* matlockite-type yttrium oxychloride: r²SCAN atomic volume 16.9 Å³ per atom [measured: volume 16.75 Å³/atom (diffraction)]